Simulation summary

Ba<sub>2</sub>Au<sub>3</sub>Si [Pmm2] | PBEsol | B<sub>0</sub> 56 GPa
Lu<sub>4</sub>Au<sub>3</sub>Li [P4/mmm] | HSE06 | DOS near E<sub>F</sub> (about ±0.2 eV) 0.453 states/eV per atom | G<sub>Hill</sub> 34.04 GPa | Hill Young's modulus E<sub>H</sub> 86.36 GPa | elastic tensor component C<sub>11</sub> 104.5 GPa | elastic tensor component C<sub>12</sub> 50.35 GPa | elastic tensor component C<sub>13</sub> 41.15 GPa
In<sub>3</sub>Te<sub>4</sub> [R-3m], -0.75% axial strain in the [1-100] direction | r²SCAN+D3(BJ) | a-axis lattice constant 4.248 Å | lattice parameter c 41.39 Å | density ρ 6.552 g/cm^3 | average nearest-neighbor distance ⟨d<sub>NN</sub>⟩ 2.924 Å | minimum distance from In to its nearest neighbors 2.857 Å | distance from indium to the furthest atom in its first coordination sphere 3.222 Å; vs lab value: unstrained In3Te4 (hR7, R-3m): a = 4.27, c = 40.9 Å
ordered BeHg<sub>2</sub>Te<sub>0.5</sub>Se<sub>2.5</sub> [Cm], -1.5% equibiaxial strain in (001) | HSE06 | lowest q = 0 optical phonon frequency ν<sub>opt</sub> (minus sign if imaginary) 28.80 cm^-1
K<sub>2</sub>HSI [P2<sub>1</sub>/m] | r²SCAN+D3(BJ)-ATM | V/N 30.8 Å^3/atom
Nb<sub>5</sub>Mo<sub>3</sub> [P4/mmm] | PBEsol | elastic tensor component C<sub>33</sub> 367.9 GPa | elastic tensor component C<sub>44</sub> 56.52 GPa | VRH Poisson's ratio 0.345 | longitudinal sound velocity v<sub>l</sub> (polycrystalline) 5.818 km s⁻¹ | polycrystalline shear wave velocity 2.829 km s⁻¹ | Debye temperature derived from elastic moduli 371.0 K
Zr3RhSi3Ge2 [P-62m] | PBEsol | lowest q = 0 optical phonon frequency ν<sub>opt</sub> (minus sign if imaginary) -72.38 cm^-1
K<sub>2</sub>FeGeTe<sub>4</sub> [I-42m], +0.5% axial strain in the [001] direction | r²SCAN | mean strain normal to the load axis -0.096 %
Hf<sub>2</sub>NbInC [P4/mmm] | SG4 | V/N 17.2 Å^3/atom
Ga<sub>2</sub>AlPAs<sub>2</sub> [P3m1] | r²SCAN | lowest q = 0 optical phonon frequency ν<sub>opt</sub> (minus sign if imaginary) 61.33 cm^-1 | κ<sub>l</sub>,avg (300 K) 37.70 W m-1 K-1 | lattice contribution to the thermal conductivity normal to the c axis at room temperature 41.51 W m-1 K-1 | lattice thermal conductivity κ<sub>L</sub> along c at room temperature 30.10 W m-1 K-1 | orientation-averaged phonon thermal conductivity at room temperature for isotopically pure material 38.42 W m-1 K-1
Fr<sub>2</sub>CuAgO<sub>4</sub> [Amm2] | revTPSS | calculated lowest direct bandgap 1.467 eV
Ba<sub>3</sub>CdSn<sub>2</sub>O<sub>8</sub> [Pm] | PBEsol | directionally averaged hole effective mass (harmonic mean) 2.068 m_e | G<sub>Hill</sub> 38.40 GPa | Hill Young's modulus E<sub>H</sub> 100.3 GPa | Γ-point frequency of the computational cell's topmost phonon branch 567.2 cm^-1 | enthalpy of mixing ΔH<sub>mix</sub> from the Pbam end members Ba<sub>2</sub>SnO<sub>4</sub> and Cd<sub>2</sub>SnO<sub>4</sub> 13.81 meV/atom | VRH Poisson's ratio 0.305
MgZn<sub>5</sub>S<sub>3</sub>Se<sub>3</sub> [P3m1] | PBEsol | E<sub>f</sub> -0.83 eV per atom
beta-divanadium pentoxide [P2<sub>1</sub>/m], -2.4% equibiaxial strain in (001) | HSE06+D3(BJ) | calculated VBM–CBM gap 3.18 eV; vs lab value: unstrained V2O5 (orthorhombic layered (Pmmn)): optical gap 2.38 eV (optical reflectance)
GdScO<sub>2</sub> [R-3m], under an applied pressure of 8 GPa | PBEsol | max. atomic spin moment m<sub>s</sub> 6.828 μ_B
AgCuN<sub>2</sub> [C2/m] | LDA (remark: doubtful: it includes the strain energy of another functional's geometry) | E<sub>f</sub> 0.92 eV per atom